Calculated properties

DFT (PBEsol) gives ordered W₀.₅Mo₀.₅C (Pmm2) a cell volume per atom of 10.2 Å3/atom. HISS predicts that TaN (tantalum(III) nitride) (P-62m) (at 6 GPa) has a cell volume per atom of 11.0 Å3/atom. Experimentally, TaN (P-62m) at ambient pressure has a volume of 11.34 Å³/atom (diffraction).